Measurements on SiS2 (I-42d) find a volume of 21.34 Å³/atom (diffraction). According to HSE06+D3, HP1-SiS2 (P21/c) has a volume of 23.9 Å³/atom.
According to DFT (PBEsol), Sr3FeRuO8 (R3m, No. 160) (remark: doubtful) has a formation energy of -1.93 eV/atom.
At the Stillinger-Weber (force field) level, Zn6STe5 (P3m1, No. 156) (-3% biaxial strain parallel to (10-10)) shows a volume of 26.0 Å³/atom.
At the DFT (r2SCAN) level, LiCu3ZrTe4 (P-43m) shows a volume of 26.2 Å³/atom.
According to DFT (PBEsol), W2Mo5Co (Pmmm, No. 47) has a lowest optical phonon at the zone centre (negative if imaginary) of 87.48 cm⁻¹.
According to r2SCAN+rVV10, PbSrPBr (R3m, No. 160) (under uniaxial strain of +1.5% in the [1-100] direction, other dimensions fixed) has a hole mass (harmonic mean over directions) of 0.835 m_e, an energy relative to the unstrained cell of 1.284 meV/atom and a uniaxial stress, positive in tension of 0.957 GPa.
At the MVS level, CaCoCu4O6 (Pmm2, No. 25) shows a magnetic moment of 0.23 μB/atom.
At the MACE-MPA-0 (machine-learned potential) level, Cd2CrAl3O8 (R-3m, No. 166) (shear strain of +3.38% between the [11-20] and [0001] directions) shows an energy relative to the unstrained cell of 2.335 meV/atom and a shear stress of 1.998 GPa.
According to SCAN+rVV10, Mn2AgAl3 (P4/mmm, No. 123) has a magnetic moment of 0.82 μB/atom.
According to DFT (PBEsol), In3Ga2P4As (I-4m2, No. 119) has a volume of 23.7 Å³/atom.
According to MACE-MPA-0 (machine-learned potential), MoIrSi (P-62m) has a formation energy of -0.47 eV/atom.
According to DFT (PBEsol), Be2ZnSSe2 (Cmc21) has an electron effective mass of 0.42 m_e.
According to SOGGA, Ti6In2N (P-3m1, No. 164) (pressure: 4.5 GPa) has a density of states within about 0.2 eV of the Fermi level of 1.161 states/eV per atom.
At the SevenNet-0 (machine-learned potential) level, Tl2PdF3Cl (Amm2, No. 38) shows a formation energy of -1.37 eV/atom.
At the PET-OMat-S (machine-learned potential) level, PbHgSeTe (Pmm2, No. 25) shows a volume of 38.9 Å³/atom.
At the rVV10 level, Nb4Se3S5 (Cm, No. 8) (Cm chemical order, 58% hetero-pairs) shows a formation energy of -1.01 eV/atom.